Calculated properties

formula & symmetry & case & functional & remark & result & expt. \\
\hline
MoCo6Ga & P4/mmm & - & LDA & doubtful: it includes the strain energy of another functional's geometry & ΔH$_{f}$ -0.15 eV per atom & - \\
trigonal SnTiZrS$_{6}$ & P3m1, trigonal & +2% uniaxial strain along [11-20], other dimensions held & rVV10 & - & softest optical mode frequency at q = 0 (negative if unstable) -93.54 cm^-1 & - \\
monoclinic Zn$_{5}$MgS$_{2}$Se$_{4}$ & Cm, monoclinic & - & MACE-MPA-0 (machine-learned potential) & - & ΔH$_{f}$ -0.84 eV per atom & - \\
rhombohedral PbAuAs & R3m, rhombohedral & - & r2SCAN & without LO-TO splitting & maximum zone-center phonon frequency (no LO-TO splitting) 255 cm^-1 & - \\
orthorhombic Cu$_{2}$MgSiS$_{2}$Se$_{2}$ & Fmm2, orthorhombic & - & HSE06 & - & computed smallest valence-to-conduction band gap at the same k-point 2.437 eV & - \\
tetragonal HfZnSb & P4/nmm, tetragonal & - & PET-OMat-S (machine-learned potential) & - & G$_{H}$ 34.67 GPa; Hill Young's modulus E$_{H}$ 90.61 GPa; second-order elastic constant C$_{11}$ 97.16 GPa; second-order elastic constant C$_{12}$ 62.53 GPa; second-order elastic constant C$_{13}$ 56.81 GPa; second-order elastic constant C$_{33}$ 175.4 GPa & - \\
trigonal Cd$_{2}$CsRbAs$_{2}$ & P-3m1, trigonal & - & TASK & - & computed smallest valence-to-conduction band gap at the same k-point 0.786 eV & - \\
Ga4AlN4As & I-4m2 & at 10 GPa & HSE12 & - & electronic DOS in a window of about ±0.2 eV centered on the Fermi energy 0.029 states/eV per atom & - \\
Ni2PdO4 & Cmmm & - & optB86b-vdW+U & not the ground state & computed energy gap 1.25 eV & - \\
rhombohedral SnPb$_{2}$Cd$_{2}$S$_{5}$ & R3m, rhombohedral & - & r2SCAN & doubtful & ⟨ε$_{∞}$⟩ 12.33; polarization-averaged long-wavelength refractive index 3.511 & - \\
orthorhombic Ag$_{5}$Ge & Amm2, orthorhombic & - & PBEsol & - & electronic DOS in a window of about ±0.4 eV centered on the Fermi energy 0.324 states/eV per atom; highest Gamma-point phonon wavenumber of the calculated cell 174.3 cm^-1 & - \\
orthorhombic silicon(IV) sulfide & Pnnm, orthorhombic & - & LDA & - & cell volume per atom 16.3 Å^3/atom & SiS2 (I-42d): volume = 21.34 Å³/atom (diffraction) \\
orthorhombic CuCs$_{2}$Cl & Cmcm, orthorhombic & - & PET-MAD-S 1.6 (machine-learned potential) & - & softest optical mode frequency at q = 0 (negative if unstable) 16.00 cm^-1 & - \\
tetragonal IrLa$_{2}$Ca$_{2}$ & P4/mmm, tetragonal & - & r2SCAN+rVV10 & - & cell volume per atom 36.7 Å^3/atom & - \\
orthorhombic Zn$_{2}$CdMg$_{2}$Te$_{5}$ & Imm2, orthorhombic & - & PBEsol & - & computed energy gap 1.33 eV & - \\
B20 RuGe & - & +0.5% uniaxial strain along [110] & B3PW91 & doubtful & computed smallest valence-to-conduction band gap at the same k-point 1.101 eV & unstrained RuGe (B20 cubic, P213): band gap = 0.15 eV (ceramic, electrical resistivity) \\
tetragonal ZrSc$_{4}$N$_{4}$ & I4/m, tetragonal & - & r2SCAN & - & a-axis length 7.194 Å; lattice parameter c 4.499 Å; mass per unit volume 4.666 g/cm3; mean nearest-neighbor separation 2.168 Å & - \\
tetragonal PbCu$_{2}$BeSe$_{4}$ & I-42m, tetragonal & - & MS-PBEl & - & electronic DOS in a window of about ±0.2 eV centered on the Fermi energy 0.350 states/eV per atom & - \\
orthorhombic Be$_{4}$SO$_{3}$ & Amm2, orthorhombic & - & PBEsol & - & cell volume per atom 8.8 Å^3/atom & - \\
trigonal Zr$_{2}$WS$_{3}$Se$_{3}$ & P3m1, trigonal & - & GFN1-xTB (tight binding) & doubtful: it relaxed to a cell whose proportions differ from the given one's by over 8%; without LO-TO splitting & maximum zone-center phonon frequency (no LO-TO splitting) 293 cm^-1 & - \\
tetragonal NiFe$_{2}$Re & P4/mmm, tetragonal & at 2.5 GPa & LDA+SOC & - & total magnetic moment per atom 0.38 μ_B/atom & - \\
hexagonal Al$_{3}$Cu$_{2}$La & P6/mmm, hexagonal & - & MACE-MPA-0 (machine-learned potential) & - & ΔH$_{f}$ -0.44 eV per atom & - \\
cubic manganese aluminum & Pm-3m, cubic & +1.6% biaxial strain in the (110) plane & LDA & - & cell volume per atom 12.2 Å^3/atom & - \\
keutschite (Cu$_{2}$AgAsS$_{4}$) & - & - & AM05 & doubtful: the gap is so narrow that the bands may be crossed or inverted & computed smallest valence-to-conduction band gap at the same k-point 0.095 eV & - \\